Computed values

| crystal | space group | method | result | experimental value |
|---|---|---|---|---|
| Ho2O2Se | I4/mmm | r²SCAN, on the structure from r²SCAN | electronic permittivity in r2SCAN 5.58 | - |
| Fe-Al compound FeAl | P4/mmm, #123 | r²SCAN | volume 12.6 Å³ per atom | FeAl (Pm-3m): volume = 12.32 Å³/atom (diffraction) |
| YCo2B2 | I4/mmm | r²SCAN | density 6.46 g/cm³; energy above competing phases -48 meV/atom; cohesive energy 5.72 eV/atom; states at Fermi level 0.30 per eV per atom | - |
| ZrTiCr4 | P-3m1 | PBEsol | density 6.96 g/cm³; states at Fermi level 0.66 per eV per atom | - |